Calculated properties

Compound, Space group, Case, experimental value, Method, Volume [Å³/atom]
LaRu2SiAs, I4mm, at 4 GPa, -, rev-vdW-DF2, 17.8
cubic BiAg₃Se₄, P4̄3m, -, -, TPSS, 28.9
tetragonal BaO2, I4/mmm, -3% biaxial strain in the (110) plane, unstrained BaO2 (I4/mmm): volume 16.52 Å³/atom (diffraction), GGA-PBEsol, 15.4
orthorhombic La₄O₄TeS, Cmmm, -, -, GGA-PBEsol, 20.5
Ge5STe4, C2/m, -, -, r²SCAN, 25.2
cubic SnOsNbLi, F4̄3m, -, -, mBEEF, 15.4
powellite (MoCaO₄), -, -, volume 12.98 Å³/atom (diffraction), PET-OMAD-S (machine-learned potential), 12.8
Rb2KIrCl6, I4/m, -, -, PET-MAD-S 1.6 (machine-learned potential), 29.0